At the r²SCAN level, FNZr(100) (No. 14) (terminated by F over Zr, from the bulk band edges) shows an electron affinity of 3.2 eV. At the r²SCAN level, C4N4PtZn(102) (No. 132) (terminated by CN over CN and ZnPt, from the bulk band edges) shows an electron affinity of 3.1 eV. According to HSE, the (110) surface of La2NiO3F2 (Cccm) (ending in half a plane of Ni over F, from the bulk band edges) has an electron affinity of 0.7 eV. According to HSE, the (0001) surface of BaCu2SnS4 (P3121) (ending in half a plane of Ba over S, from the bulk band edges) has an electron affinity of 2.4 eV. Experiment gives BaCu2SnS4 (P3121) an electron affinity of 3.28 eV (film, UPS and inverse photoemission). According to HSE, C12H8Cl2CoN4S2(100) (No. 2) (terminated by H over Cl, half a plane of C, H, C, CS (out of C2HS), 2 C, N, half a plane of H and CHN, from the bulk band edges) has an electron affinity of 2.8 eV. According to HSE, the (100) surface of NaMoSbO5 (P21/c) (ending in O over Na, from the bulk band edges) has an electron affinity of 3.1 eV. According to HSE, the (101) face of lead zirconium oxide (PbZr3O7) (No. 11) (terminated by O over PbZr, from the bulk band edges) has an electron affinity of 1.9 eV. According to HSE, the (11-1) face of silver nickel chromium sulfide (Ag2NiCr2S6) (No. 12) (terminated by S over AgCr, from the bulk band edges) has an electron affinity of 5.4 eV. According to HSE, the (10-10) surface of Bi2Mg4O9 (P-3c1) (ending in O over Mg2O, O, O and Bi2O, from the bulk band edges) has an electron affinity of 4.8 eV. According to HSE, the (101) face of lanthanum chromium nitride (La2CrN4) (No. 62) (terminated by 2 N over La, from the bulk band edges) has an electron affinity of 1.9 eV. According to HSE, the (010) face of tin ruthenium telluride (SnRuTe) (No. 14) (terminated by Sn over Te, from the bulk band edges) has an electron affinity of 4.6 eV. At the r²SCAN level, the (100) face of potassium praseodymium fluoride (KPrF4) (No. 62) (terminated by half a plane of F over 2 F and F, from the bulk band edges) (remark: 4f levels left out) shows an electron affinity of 0.5 eV. According to HSE, C9H6CoN6O2(100) (No. 12) (terminated by N over N, from the bulk band edges) has an electron affinity of 3.1 eV. At the r²SCAN level, CuOScSe(001) (No. 129) (terminated by half a plane of Cu over Se, from the bulk band edges) shows an electron affinity of 3.6 eV. At the r²SCAN level, the (100) face of kononovite (FMgNaO4S) (terminated by O over O and NaMgSF, from the bulk band edges) shows an electron affinity of 1.1 eV. At the HSE level, BH4K(100) (No. 137) (terminated by H over KBH2, from the bulk band edges) shows an electron affinity of 0.3 eV. At the r²SCAN level, Bi6O20P4Sr(001) (No. 2) (terminated by Bi over O, from the bulk band edges) shows an electron affinity of 1.9 eV. According to r²SCAN, the (10-17) surface of Ca2SeS (R-3m) (ending in half a plane of S over Ca, from the bulk band edges) has an electron affinity of 2.7 eV. According to HSE, the (001) face of lithium calcium indium germanide (LiCa2InGe2) (No. 62) (terminated by LiCaGe over In, from the bulk band edges) has an electron affinity of 2.7 eV. According to HSE, the (101) surface of Gd2OSe2 (Pnma) (ending in Se (out of GdSe2) over GdSe (out of GdSe2) and GdSe, from the bulk band edges) has an electron affinity of 3.9 eV. At the HSE level, Mg5SeTe4(10-10) (No. 156) (terminated by Mg5Te3Se2 over Mg5Te5, from the bulk band edges) shows an electron affinity of 3.4 eV. At the HSE level, K2Mg2O7Si2(0001) (No. 162) (terminated by half a plane of K2O over Si, from the bulk band edges) shows an electron affinity of -1.5 eV. At the r²SCAN level, the (010) surface of Ba4RuIr2O10 (Cmc21) (ending in 2 O over 2 Ba and RuIrO2, from the bulk band edges) shows an electron affinity of 2.1 eV. According to HSE, Ag2O3Te(010) (No. 14) (terminated by O over Ag, from the bulk band edges) has an electron affinity of 4.1 eV. At the HSE level, the (110) surface of Ba3Se4I2 (C2/c) (ending in BaI over Se, from the bulk band edges) shows an electron affinity of 2.1 eV. According to HSE, the (10-10) surface of K3Ta3O6(BO3)2 (P-62m) (ending in half a plane of O over K, from the bulk band edges) has an electron affinity of 3.8 eV. According to r²SCAN+U, the (010) surface of Zr2MoO6 (P-1) (ending in Zr over O, from the bulk band edges) has an electron affinity of 4.7 eV. According to r²SCAN+rVV10, the (001) face of yttrium silver tin selenide (YAgSn2Se4) (No. 10) (terminated by half a plane of Sn over 2 Se, from the bulk band edges) has an electron affinity of 3.2 eV. According to r²SCAN, the (120) surface of CaGeO3 perovskite (Pnma) (ending in O over O and Ca2Ge2O2, from the bulk band edges) has an electron affinity of 4.3 eV. At the HSE level, RuSbTe(100) (No. 4) (terminated by SbTe over 2 Ru, from the bulk band edges) shows an electron affinity of 3.8 eV. At the r²SCAN level, NbP2S8(101) (No. 118) (terminated by half a plane of S over S, from the bulk band edges) shows an electron affinity of 4.2 eV. According to r²SCAN+rVV10, the (110) face of silver magnesium gallium selenide (AgMg2GaSe4) (No. 121) (terminated by AgGaSe2 over Se, from the bulk band edges) has an electron affinity of 4.2 eV.